SiO2 (space group P6422), -0.75% uniaxial strain along [1-100]
functional: HSE06@PBE
computed smallest valence-to-conduction band gap at the same k-point: 7.627 eV
lab value: unstrained SiO2 (P42/mnm): optical gap = 8.75 eV (single crystal, 290 K, optical absorption threshold)

In2AsSb (space group P-4m2, No. 115)
functional: PET-OMAD-S+D3(BJ) (machine-learned potential)
volume: 30 Å³ per atom

yttrium gallium sulfide (YGaS3) (space group R3c, No. 161), at 0.5 GPa
functional: DFT-PBEsol
effective mass of electrons: 0.49 m₀

intermetallic W3TaFe8 (space group P3m1, No. 156)
functional: EAM (force field)
Voigt–Reuss–Hill shear modulus: 98.35 GPa
Young's modulus (Voigt–Reuss–Hill average): 260.4 GPa
single-crystal elastic constant C11: 390.0 GPa
single-crystal elastic constant C12: 176.8 GPa
single-crystal elastic constant C13: 174.5 GPa
single-crystal elastic constant C33: 384.2 GPa

calcium cobalt oxide (Ca4Co6O13) (space group Fmm2, No. 42)
functional: DFT-r2SCAN
net magnetic moment μ: 0.0 μ_B/atom

alpha-Zn3P2 (space group P42/nmc)
functional: PBEsol+D3
computed smallest valence-to-conduction band gap at the same k-point: 0.403 eV
lab value: band gap = 1.5 eV

intermetallic Ti3MoAl8 (space group Amm2, No. 38), +0.75% uniaxial strain along [100]
functional: TPSS
density of states within about 0.4 eV of the Fermi energy: 0.549 states/eV per atom

W3SnSe3Te5 (space group Pm, No. 6)
functional: PBE+D3(BJ)
volume: 24 Å³ per atom

LiYPCl (space group R3m, No. 160), +2.25% biaxial strain in the (0001) plane
functional: PBE+D3(BJ)
effective mass of electrons: 0.85 m₀

In6Ga2Te7S (space group Amm2)
functional: PET-OMat-S (machine-learned potential)
remark: without LO-TO splitting
highest phonon wavenumber at q = 0 (without LO–TO splitting): 277 cm⁻¹

rhombohedral lanthanum aluminum oxide (space group R-3c, No. 167)
functional: PET-OMat-S (machine-learned potential)
volume: 11 Å³ per atom
lab value: volume = 10.85 Å³/atom (diffraction)

silver gallium telluride (space group Aem2, No. 39)
functional: DFT-PBEsol
mass per unit volume: 6.001 g/cc
mean nearest-neighbour distance: 2.637 angstrom
a-axis length: 8.813 angstrom
unit-cell parameter b: 8.828 angstrom
c: 12.31 angstrom
lab value: AgGaTe2 (chalcopyrite, I-42d): density = 5.96 g/cm³

PbZrO3 (space group Pm-3m), on the lattice of PbTiO3
functional: DFT-r2SCAN
effective mass of electrons: 0.26 m₀

titanium germanide (TiGe) (space group Fm-3m, No. 225)
functional: DFT-PBEsol
single-crystal elastic constant C44: 5.40 GPa
Poisson's ratio (Voigt–Reuss–Hill average): 0.387

gallium aluminum oxide (Ga3AlO6) (space group Cm, No. 8), +2.25% shear strain between [100] and [010]
functional: PBE+D3
remark: doubtful: the differences between the cells may be largely numerical noise or rounding
directional harmonic mean hole mass ⟨1/mh*⟩⁻¹: 3.211 m₀

CaHgOS (space group P63mc, No. 186), +0.8% biaxial strain in the (0001) plane
functional: SevenNet-0 (machine-learned potential)
lowest zone-center optical phonon frequency (negative if imaginary): 27.81 cm⁻¹

scandium indium aluminum nitride (ScInAlN3) (space group P3m1, No. 156)
functional: DFT-PBE
lowest zone-center optical phonon frequency (negative if imaginary): 126.0 cm⁻¹
relative permittivity εr (electronic contribution, averaged over directions): 8.312
long-wavelength index of refraction (isotropic average): 2.883
Δn (ne − no): 0.010

HfTiGe2Si2 (space group C2, No. 5), +1.2% biaxial strain in the (001) plane
functional: DFT-PBEsol
volume: 16 Å³ per atom

Ge5Si9 (space group R3m, No. 160)
functional: PET-MAD-S 1.6 (machine-learned potential)
volume: 21 Å³ per atom

cobalt vanadium silicide (Co2V4Si5) (space group Ibam, No. 72)
functional: DFT-PBE
largest on-site spin moment: 0.240 μB

molybdenum iron boride (space group P4/mbm, No. 127), +2% uniaxial strain along [100], other dimensions held
functional: DFT-PBEsol
net magnetic moment μ: 0.4 μ_B/atom

CdZnNb2Se7 (space group C2)
functional: DFT (LDA)
computed energy band gap: 0.3 eV

B2NP (space group P-6m2, No. 187)
functional: PET-OMAD-S+D3(BJ) (machine-learned potential)
formation energy from the elements: 0.2 eV atom⁻¹

SnCdSSe, sheet
functional: DFT-PBEsol
CBM depth below vacuum: 3.7 eV

Al4Ta3C6 (space group R-3m)
functional: PET-OMAD-S (machine-learned potential)
incompressibility: 221 GPa

magnesium hafnium tin oxide (Mg2HfSnO6) (space group P4/mmm, No. 123)
functional: DFT-PBE
computed energy band gap: 0.8 eV

intermetallic Fe2PtNi (space group P2/m, No. 10)
functional: DFT-PBEsol
mass per unit volume: 12.43 g/cc
mean nearest-neighbour distance: 2.560 angstrom
a-axis length: 4.399 angstrom
unit-cell parameter b: 2.621 angstrom
c: 4.461 angstrom
lattice parameter β (conventional cell): 108.4 deg

tungsten molybdenum sulfide (WMoS4) (space group P-6m2, No. 187), at 1.5 GPa
functional: GFN1-xTB (tight binding)
volume: 17 Å³ per atom

yttrium scandium gallium nitride (YScGaN3) (space group P3m1, No. 156)
functional: r2SCAN+D3(BJ)
incompressibility: 202 GPa

NaGe5 (space group P-421m), +2% uniaxial strain along [110]
functional: DFT (LDA)
volume: 20 Å³ per atom

Ge3Si3N8 (space group Cc, No. 9), at 5 GPa
functional: DFT-r2SCAN
volume: 11 Å³ per atom

GeSi5N8 (space group Pm, No. 6), -0.75% biaxial strain in the (100) plane
functional: GFN1-xTB (tight binding)
volume: 11 Å³ per atom